Simulation summary

HSE06 run on CsCl-type CaPd (space group Pm-3m) finished: density of states within about 0.4 eV of the Fermi level = 0.265 states/eV per atom
optB88-vdW run on CaAg4Sb2 (space group R-3m) (remark: without LO-TO splitting) finished: highest zone-center phonon frequency = 153 cm⁻¹
r²SCAN run on Cs₄H₃F (space group I4/mmm) finished: hole mass (harmonic mean over directions) = 0.715 m_e
PBEsol run on Heusler NbCo2Al (space group Fm-3m), -0.8% biaxial strain in the (001) plane finished: lowest optical phonon at the zone centre (negative if imaginary) = 209.8 cm⁻¹
r2SCAN+SOC run on L10 CoPt (space group P4/mmm), -1.2% uniaxial strain along [110] finished: calculated band gap = 0.0 eV [measured: unstrained CoPt (phase not stated): band gap 0 eV (metallic, no gap)]
AM05 run on InCu₃Au₂ (space group P-62m) finished: formation energy = 0.0 eV per atom
rev-vdW-DF2 run on CuPd₂Fe (space group P4/mmm), -1.5% strain applied along the [001] axis finished: density of states within about 0.2 eV of the Fermi level = 0.708 states/eV per atom, mean Fermi velocity = 4.214 10⁵ m/s, spin polarisation near the Fermi level = -56.87 %, largest spin moment on one atom = 2.966 μB, energy relative to the unstrained cell = 0.677 meV/atom, uniaxial stress, positive in tension = -0.941 GPa
SOGGA run on CuAlSe2 (space group P42/m), +0.75% biaxial strain in the (001) plane finished: volume = 24 Å³ per atom [measured: unstrained CuAlSe2 (I-42d): volume 21.54 Å³/atom (diffraction)]
GW (G0W0@r2SCAN) run on hafnium disulfide (space group R-3m), +1% strain applied along the [0001] axis finished: calculated smallest direct gap = 3.381 eV
PBEsol run on GaIrSc (space group P-6m2) finished: lowest optical phonon at the zone centre (negative if imaginary) = 93.26 cm⁻¹
PBEsol run on CuLaMgP₂ (space group Cm) finished: volume = 20 Å³ per atom
PBEsol run on CuNi₂Co (space group P4/mmm), keeping the CoPt₂Cu lattice finished: net magnetic moment = 0.8 μB per atom
LDA run on Y2ZrN3 (space group I4/mmm) finished: volume = 13 Å³ per atom
LDA run on PtMg (space group P4/mmm) (remark: without LO-TO splitting) finished: highest zone-center phonon frequency = 282 cm⁻¹
DD-RSH-CAM run on Ba4H4At3I (space group I4mm) finished: calculated band gap = 4.3 eV
PBEsol run on Co₅Ti (space group P-62m) finished: elastic constant C13 = 133.7 GPa, elastic constant C33 = 444.7 GPa, elastic constant C44 = 93.68 GPa, largest spin moment on one atom = 1.238 μB, Poisson's ratio (Hill average) = 0.314, longitudinal speed of sound in a polycrystal = 6.358 km/s
LDA run on cubic antiperovskite Na₃TeH finished: static dielectric constant = 12
HSEsol run on Pb₃Co₂Mn (space group Cmmm) finished: calculated band gap = 0.0 eV
HSE06 run on CoCeGe₃ (space group I4mm), +1% uniaxial deformation along [100], cell otherwise fixed finished: calculated band gap = 0.0 eV [measured: unstrained CoCeGe3 (BaNiSn3 type, I4mm): band gap 0 eV (a metal, no gap)]
HLE17 run on In2C3N6 (space group C2/m) finished: calculated smallest direct gap = 1.958 eV
r²SCAN run on Al₄NiSi (space group P4/mmm) finished: formation energy = -0.3 eV per atom
PET-OMat-S (machine-learned potential) run on Pt₃Rb₂Se₄ (space group Fmmm) finished: formation energy = -0.7 eV per atom
evGW@r2SCAN run on Cd₂K₂OSe₂ (space group C2/m), -1.5% equibiaxial strain in (010) finished: calculated band gap = 3.0 eV
HSE12s run on CoPt3 (space group C2/m), +3.6% biaxial strain in the (001) plane finished: net magnetic moment = 0.9 μB per atom [measured: unstrained Co0.25Pt0.75 (Pm-3m): saturation moment per atom 0.61 μB]
SevenNet-l3i5 (machine-learned potential) run on CoNi3Pd2 (space group P2/m) finished: formation energy = 0.0 eV per atom
HSE06 run on IrRuZrSc (space group F-43m) (remark: doubtful: it includes the strain energy of another functional's geometry) finished: formation energy = -1.1 eV per atom
optPBE-vdW run on PbMg₂I₆ (space group C2/m) finished: hole mass (harmonic mean over directions) = 1.044 m_e
LDA run on Al₂Ru (space group I4/mmm) (remark: without LO-TO splitting) finished: highest zone-center phonon frequency = 453 cm⁻¹
HSE06 run on Ga₅Ti₃ (space group Pmmm) (remark: without LO-TO splitting) finished: highest zone-center phonon frequency = 318 cm⁻¹
PBEsol run on ZnPb₃S₃Te (space group R3m) finished: static dielectric constant = 27
MACE-MPA-0 (machine-learned potential) run on Zn₄CdSSe₄ (space group R3m) finished: formation energy = -0.7 eV per atom
r²SCAN run on Hf₃SiC (space group Pm-3m) finished: formation energy = -0.4 eV per atom